Calculated properties

We ran DFT (r2SCAN) on Nb3Ru2CuSn3 (Imm2, orthorhombic) and found that its bulk elastic modulus is 155 GPa.
When LaCuZnAs2 (P3m1, trigonal) is calculated with DFT (r2SCAN), the bulk elastic modulus is 80 GPa.
When hexagonal La2O3 (P-3m1, trigonal) is calculated with DFT (r2SCAN), the bulk elastic modulus is 122 GPa. When it is measured, the bulk modulus is 113 GPa (powder, high-pressure equation of state).
When Li2ZrN2 (P-3m1, trigonal) is calculated with DFT (r2SCAN), the bulk elastic modulus is 143 GPa.
When Sr3Sn2O7 (I4/mmm, tetragonal) is calculated with DFT (r2SCAN), the bulk elastic modulus is 140 GPa.
We ran DFT (r2SCAN) on ZnBe2O3 (Imm2, orthorhombic) and found that its bulk elastic modulus is 194 GPa.
We ran DFT (r2SCAN) on K2NiF4-type Ca2SiO4 (I4/mmm) and found that its bulk elastic modulus is 172 GPa. Experiment gives Ca2SiO4 (P21/c) a bulk modulus of 103 GPa (powder).
When TaO(AsO4) (P2_12_12_1, orthorhombic) is calculated with DFT (r2SCAN), the bulk elastic modulus is 57 GPa.
We ran DFT (r2SCAN) on PdPtCu (C2/m, monoclinic) and found that its bulk elastic modulus is 206 GPa.
We ran DFT (r2SCAN) on HfGaSb (I4/mmm, tetragonal) and found that its bulk elastic modulus is 99 GPa.
When NaCl-type BaO is calculated with DFT (r2SCAN), the bulk elastic modulus is 76 GPa. Experiment gives it a bulk modulus of 70.7 GPa (298 K, adiabatic).
When Na3GaF6 (R3, rhombohedral) is calculated with DFT (r2SCAN), the bulk elastic modulus is 53 GPa.
When ZrGa2 (Cmcm, orthorhombic) is calculated with DFT (r2SCAN), the bulk elastic modulus is 106 GPa.
We ran DFT (r2SCAN) on La3CuSiS7 (P6_3, hexagonal) and found that its bulk elastic modulus is 66 GPa.
When ZrAlSb (P4/nmm) is calculated with DFT (r2SCAN), the bulk elastic modulus is 90 GPa.
When scheelite-type HfSiO4 (I41/a) is calculated with r2SCAN+rVV10, the bulk elastic modulus is 263 GPa.